Simulation summary

We ran PET-OMat-S (machine-learned potential) on Pt3Te2Se2S2 [P1] and found that its G_H is 28.16 GPa, its Hill Young's modulus E_H is 68.61 GPa, its highest zone-center phonon frequency of the computed cell is 265.6 1/cm, its Poisson's ratio (Hill) is 0.218, its longitudinal sound speed in the polycrystalline material is 2.974 km/s and its isotropic aggregate V_S is 1.786 km/s. We ran PBE on the (111) facet of face-centered cubic Cd (slab thickness = 12.6 Å) and found that its WF is 3.99 eV. Experimentally, Cd (P63/mmc) has a work function of 4.22 eV (polycrystal or average over low-index faces). We ran r2SCAN on Sc₄In₂AlGaN₈ [Fmm2] (remark: doubtful) and found that its hole eff. mass (directional harmonic avg.) is 0.604 mₑ. We ran PBEsol on a neutral Ba-site vacancy (V_Ba) in tetragonal perovskite BaTiO₃ (40-atom simulation cell) and found that its average nearest-neighbor outward relaxation at the defect site is 0.041 Å and its maximum displacement of a host atom from its unrelaxed position is 0.066 Å. When the (100) facet of In₂AlP₃ [I-4m2] (slab thickness = 8.1 Å) is calculated with PW91, the electron affinity is 3.95 eV. We ran PW91 on the (11-20) facet of Ga₂CS [R3m] (slab thickness = 7.0 Å) and found that its calculated smallest direct gap is 1.107 eV. We ran LDA on a nanosheet of orthorhombic PbO (2L) and found that its hole eff. mass (directional harmonic avg.) is 1.838 mₑ. We ran PBE on the (010) facet of SnGe₄Se₂Te₃ [Cm] (slab thickness = 6.2 Å) and found that its E_vac − E_VBM is 4.64 eV. We ran PBE on the (11-20) facet of Zn₂SSe [R3m] (slab thickness = 5.8 Å) and found that its electron affinity is 3.60 eV. We ran PBE+D3 on CaHgF₄ [Cmmm] and found that its cell volume per atom is 16.9 Å^3/atom. We ran LDA on the (11-20) facet of MgGeN₂ [R3m] (slab thickness = 9.6 Å) and found that its calculated VBM–CBM gap is 0.71 eV. In experiments on MgGeN2 (Pna21), the band gap is 4.28 eV (film, optical transmittance). When a Bi-on-Mo substitution (Bi_Mo) (site 2 of 2) in MoN [P6₃/mmc] (sublattice concentration 1/16) is calculated with MACE-MPA-0 (machine-learned potential), the energy of substitution is 5.10 eV. We ran MACE-MPA-0 (machine-learned potential) on Cs₂AgCuO₂ [C2/m] (remark: without LO-TO splitting) and found that its highest phonon wavenumber at q = 0 (without LO–TO splitting) is 572 1/cm. When an Ag-on-Mg substitution (Ag_Mg) in CdI2-type MgCl₂ (sublattice concentration 1/9) is calculated with PBE+D3(BJ), the energy of substitution is 5.05 eV. When Ge₃Si₇ [Cm] is calculated with PET-MAD-S 1.6 (machine-learned potential), the bulk modulus K is 82 GPa. When the (11-20) surface of TaNbC2 [P-6m2] (6.0 Å film) is calculated with r2SCAN (remark: doubtful: it includes the strain energy of another functional's geometry), the specific surface energy is 2.59 J/m². We ran LDA on Ga substituting for Cd (next to 4 Te) in Mg2Cd2STe3 [Pmm2] (1 in 8) (remark: doubtful) and found that its M_tot per cell is 0.499 μ_B and its largest local magnetic moment (spin contribution) is 0.120 μ_B. We ran PBEsol on the (100) facet of ferroelectric orthorhombic HfO₂ (slab thickness = 7.8 Å) and found that its E_vac − E_VBM is 7.26 eV. When Si4GeC3 [P-43m] is calculated with PBEsol, the bulk modulus K is 163 GPa. We ran PBE+D3(BJ) on the (110) facet of zinc-blende ZnS (slab thickness = 5.7 Å) and found that its E_vac − E_VBM is 6.01 eV. Experimentally, it has an ionisation energy of 7.5 eV ((110) face, photoemission). We ran PBE on RbFe2Bi2 [I4/mmm] and found that its N(E) within ~0.2 eV of E_F is 0.488 states/eV per atom, its spin polarization ratio near the Fermi energy is 10.04 % and its largest local magnetic moment (spin contribution) is 2.329 μ_B. We ran PBEsol on the (11-20) facet of PbCdTe₂ [R-3m] (slab thickness = 4.4 Å) and found that its E_vac − E_VBM is 4.92 eV. We ran PBEsol on YScInN₃ [I4mm] and found that its formation enthalpy is -1.19 eV/atom. We ran rev-vdW-DF2 on a nanosheet of HfZrSn₂S₈ [Pm] (layer count 1) and found that its formation enthalpy is -1.02 eV/atom. When Si [C2/m] is calculated with HSE06, the calculated VBM–CBM gap is 0.85 eV. Experimentally, Si (diamond structure, Fd-3m) has a band gap of 1.1 eV (0 K). When PtZnGa₂Al₂ [R3m] is calculated with r2SCAN, the N(E) within ~0.4 eV of E_F is 0.308 states/eV per atom. We ran PET-OMat-S (machine-learned potential) on V₃MoCo₄Si₄ [P-43m] and found that its bulk modulus K is 195 GPa. When a neutral Ta-site vacancy (V_Ta) (site 2 of 2) in LiAgTa₂O₆ [R3] (40-site supercell, all Δμ = 0 relative to the elemental phases) is calculated with PBE (remark: doubtful: it includes the strain energy of another functional's geometry), the energy of formation is 13.56 eV. We ran PBE on SrPtSi [P213] and found that its N(E) within ~0.4 eV of E_F is 0.260 states/eV per atom. We ran r2SCAN+D3(BJ) on a nanosheet of alpha-SnO [P4/nmm] (5L) and found that its E_vac − E_VBM is 4.28 eV. Measurements on SnO (P4/nmm) find an ionisation energy of 4.65 eV (film, p-type, measured in air, photoelectron spectroscopy in air). We ran SevenNet-l3i5 (machine-learned potential) on a Te-on-S substitution (Te_S) in roquesite (CuInS₂) (sublattice concentration 1/16) and found that its energy of substitution is 0.68 eV. We ran PBE on HfTiN [Cmmm] and found that its wavenumber of the lowest-lying optical phonon at the Brillouin zone centre (negative if imaginary) is 53.13 1/cm.